## ScPt6Ag (P4/mmm)
r2SCAN meta-GGA results
average volume per atom: 16 Å3/atom

## cubic perovskite TlNiF₃ (Pm3̄m, No. 221), +2% biaxial strain in the (110) plane
r2SCAN meta-GGA results
average volume per atom: 14 Å3/atom

## Hg1 Se1 (P3₂21, No. 154), +0.8% uniaxial strain along [1-100]
DFT (PBEsol) results
average volume per atom: 25 Å3/atom
experiment: unstrained Hg1 Se1 (F-43m): volume 28.15 Å³/atom (diffraction)

## rock-salt NaF (Fm-3m)
SevenNet-l3i5 (machine-learned potential) results
average volume per atom: 13 Å3/atom
experiment: volume 12.44 Å³/atom (303 K, diffraction)

## Co3 Ge1 Hf3 Si2 (P6̄, No. 174)
r2SCAN meta-GGA results
average volume per atom: 14 Å3/atom

## C1 Ge2 Si1 (R3̄m, No. 166), at 2 GPa
GFN1-xTB (tight binding) results
average volume per atom: 19 Å3/atom

## ordered Cd₀.₅Zn₀.₅S (Amm2, No. 38)
OFR2 results
average volume per atom: 19 Å3/atom

## Mo5 Ti2 (R3̄m, No. 166)
EAM (force field) results
average volume per atom: 16 Å3/atom

## Co1 Ir1 Rh1 V1 (Pmmm, No. 47), -0.8% biaxial strain in the (001) plane
r2SCAN meta-GGA results
average volume per atom: 13 Å3/atom

## Ge4 Ir1 Ni4 Pd1 Si2 (I4mm, No. 107), +2.4% biaxial strain in the (100) plane
MACE-MPA-0 (machine-learned potential) results
average volume per atom: 14 Å3/atom

## C₆H₄Se₄ (P2₁/c, No. 14)
rVV10 results
average volume per atom: 15 Å3/atom

## Au1 Cl4 Ga1 (I4̄, No. 82)
PET-MAD-S 1.6 (machine-learned potential) results
remark: doubtful: it relaxed to a cell whose proportions differ from the given one's by over 8%
average volume per atom: 28 Å3/atom